Computed values

With r²SCAN, we obtain for TiHfSb (P4/nmm, No. 129) a unit cell dimension a of 3.915 Å and a cell parameter along the c axis of 7.857 Å.
Calculations on Sn_Ge in kesterite ZnCu₂GeS₄ (I4̄, No. 82) (1 out of 4) with r²SCAN yield a unit cell dimension a of 5.335 Å, a cell parameter along the c axis of 10.60 Å, an average bond length at the dopant site (4 nearest neighbors) of 2.417 Å and a ΔV/V (per-atom volumes) of 1.728 %.
Calculations on As_Ge (6-fold site) in titanite-type CaGe₂O₅ (C2/c, No. 15) (doped with 12.5% arsenic) with r²SCAN yield a unit cell dimension a of 6.565 Å, a b-axis length of 8.847 Å, a cell parameter along the c axis of 6.929 Å, an average bond length at the dopant site (6 nearest neighbors) of 1.962 Å and a ΔV/V (per-atom volumes) of 1.283 %.
Calculations on Bi_Sb in LaMg₈Sb₆ (R3̄, No. 148) (1 out of 12) with r²SCAN yield a unit cell dimension a of 8.101 Å, a cell parameter along the c axis of 21.96 Å, an average bond length at the dopant site (7 nearest neighbors) of 3.064 Å and a ΔV/V (per-atom volumes) of 0.524 %.
Calculations on Hf substituting for Zr in Rb2ZrCl4Br2 (I4/m) (1 in 4) with r²SCAN yield a unit cell dimension a of 7.287 Å, a cell parameter along the c axis of 10.66 Å, an average bond length at the dopant site (6 nearest neighbors) of 2.502 Å and a ΔV/V (per-atom volumes) of -0.252 %.
With r²SCAN, we obtain for Zn₂Pd₃Ti (P4/mmm, No. 123) a unit cell dimension a of 2.879 Å and a cell parameter along the c axis of 10.44 Å.
Calculations on alpha-Ga2O3 (R-3c) with r²SCAN yield a unit cell dimension a of 4.985 Å and a cell parameter along the c axis of 13.44 Å. Measurements on it find a = 4.982, c = 13.439 Å (corundum).
With r²SCAN, we obtain for Sc substituting for Ta in TaCo2Al (Fm-3m) (1 in 8) a unit cell dimension a of 5.925 Å, an average bond length at the dopant site (8 nearest neighbors) of 2.625 Å and a ΔV/V (per-atom volumes) of 0.202 %.
Calculations on Ge_Ni in Ni₂MgO₄ (Cmcm, No. 63) (1 out of 12) with r²SCAN yield a unit cell dimension a of 2.863 Å, a b-axis length of 9.331 Å, a cell parameter along the c axis of 9.344 Å, an average bond length at the dopant site (6 nearest neighbors) of 1.900 Å and a ΔV/V (per-atom volumes) of 1.196 %.
With r²SCAN, we obtain for Ag_Cu in CuIrMo₆ (Pm3̄, No. 200) (1 out of 4) a unit cell dimension a of 4.946 Å, an average bond length at the dopant site (12 nearest neighbors) of 2.831 Å and a ΔV/V (per-atom volumes) of 0.984 %.
Calculations on Co_Pd (site 2 of 3) in Pd₃RhHf₄ (Pm, No. 6) (1 out of 12) with r²SCAN yield a unit cell dimension a of 5.366 Å, a b-axis length of 4.380 Å, a cell parameter along the c axis of 6.166 Å, an average bond length at the dopant site (11 nearest neighbors) of 2.829 Å and a ΔV/V (per-atom volumes) of -0.898 %.
Calculations on RbFeS2 (C2/c) with GGA-PBEsol yield a unit cell dimension a of 7.043 Å, a b-axis length of 11.42 Å, a cell parameter along the c axis of 5.131 Å, a density of 3.548 g/cm3, a mean distance to the closest neighbouring atom of 2.428 Å and a lattice angle β of the conventional cell of 111.2 deg. Experiment gives it a = 7.234, b = 11.739, c = 5.441 Å (295 K, powder X-ray diffraction, on the paper's own axes) and a density of 3.21 g/cm³ (X-ray density, X-ray diffraction).